First-principles data

Task: estimate the HSE result for rhombohedral RuOs3Si4 (space group #146).
Answer: computed least direct gap 1.08 eV

Task: estimate the HSE result for orthorhombic NaAlH4 (space group #36).
Answer: computed least direct gap 3.20 eV

Task: estimate the HSE result for triclinic Tc5ZnGa3Si6 (space group #2).
Answer: computed least direct gap 1.14 eV

Q: What does r²SCAN give for monoclinic BeSi2CN2 (space group #8)?
A: The computed least direct gap is 2.52 eV.

Task: estimate the HSE result for cubic Ba2PdZrO6 (space group #225).
Answer: computed least direct gap 2.81 eV

Task: estimate the HSE result for beta-ZnC2O4.
Answer: computed least direct gap 5.20 eV

Q: What does PBE0 give for LaCd2SbO6 (space group R3)?
A: The computed least direct gap is 4.04 eV and the density is 7.15 g/cm³.

Q: What does r²SCAN give for tetragonal MgGa2Te4 (space group #82)?
A: The computed least direct gap is 2.05 eV.

Q: What does HSE give for tetragonal KNa2CuO2 (space group #107)?
A: The computed least direct gap is 3.72 eV.

Q: What does HSE give for tetragonal Ba3Sc2O5Cl2 (space group #139)?
A: The computed least direct gap is 5.45 eV.

Task: estimate the HSE result for rhombohedral Ba4N2BrF (space group #166).
Answer: computed least direct gap 1.88 eV

Q: What does r²SCAN give for Ag2ZnSiO4 (space group P42/nnm)?
A: The computed least direct gap is 1.64 eV.

Task: estimate the HSE result for monoclinic LiAgAs2Te4 (space group #11).
Answer: computed least direct gap 1.07 eV

Task: estimate the HSE result for rhombohedral Ba2YPaO6 (space group #148).
Answer: computed least direct gap 5.54 eV

Q: What does r²SCAN give for rhombohedral Pb3Nb4O13 (space group #160)?
A: The computed least direct gap is 3.20 eV.

Task: estimate the HSE result for rock-salt MgTe.
Answer: computed least direct gap 3.08 eV, density 4.83 g/cm³ and energy above competing phases 70 meV/atom
Measurements on MgTe (F-43m) find a band gap of 3.5 eV (quoted in the Experimental column of Table 1). Measurements on MgTe (wurtzite, P63mc) find a density of 3.85 g/cm³.